First-principles data

crystal	space group	case	experimental value	theory	remark	result
HfRhP	F-43m	-	-	rSCAN	-	ΔH$_{f}$ -1.1 eV/atom
tetragonal CdCuTeF	P4/nmm, No. 129	-	-	hybrid DFT (HSE06)	-	calculated VBM–CBM gap 0.0 eV
monoclinic Mo$_{3}$S$_{2}$SeTe$_{3}$	Cm, No. 8	-	-	rVV10	-	calculated smallest direct gap 1.040 eV
trigonal Sn$_{3}$BiSbSe$_{6}$	P312, No. 149	-	-	hybrid DFT (HSE06)	-	V/N 29 Å³/atom
rhombohedral LaSeF	R$\bar{3}$m, No. 166	-	LaSeF (P4/nmm): band gap = 2.2 eV	LAK	-	calculated VBM–CBM gap 2.8 eV
orthorhombic Cd$_{4}$SSe$_{3}$	Pmn2$_{1}$, No. 31	at 3 GPa	-	PET-OMAD-S (machine-learned potential)	without LO-TO splitting	highest-frequency Γ mode without LO–TO splitting 291 1/cm
triclinic Bi$_{2}$SnSe$_{5}$	P1, No. 1	-	-	r2SCAN+D3(BJ)	without LO-TO splitting	highest-frequency Γ mode without LO–TO splitting 246 1/cm
InGa2BP4	R3m	-	-	HISS	-	V/N 19 Å³/atom
monoclinic NaLi$_{3}$Be$_{2}$Te$_{2}$S$_{2}$	Cm, No. 8	-	-	PET-MAD-S 1.6 (machine-learned potential)	doubtful: the cell and its end members may not have kept one structure	energy of mixing ΔE$_{mix}$ (reference states: NaLi$_{3}$Be$_{2}$S$_{4}$ and NaLi$_{3}$Be$_{2}$Te$_{4}$, both in space group Cm) 20.11 meV per atom
triclinic CaPtSe$_{6}$	P$\bar{1}$, No. 2	-	-	DFT (r2SCAN)	doubtful	average electron effective mass 0.43 m₀
hexagonal Mg$_{2}$LaCuP$_{3}$	P6$_{3}$/mmc, No. 194	-	-	DFT (PBEsol)	-	elastic stiffness coefficient c$_{33}$ 117.8 GPa; elastic stiffness coefficient c$_{44}$ 9.94 GPa; Hill-averaged Poisson ratio 0.371; longitudinal wave speed c$_{L}$ in a polycrystal 5.048 km s⁻¹; transverse acoustic velocity v$_{T}$ in polycrystalline form 2.286 km s⁻¹; Θ$_{D}$ (elastic) 275.2 K
monoclinic Mg$_{2}$Pd$_{3}$Sn	C2/m, No. 12	-	-	rev-vdW-DF2	-	N(E) within ~0.4 eV of E$_{F}$ 0.357 states/eV per atom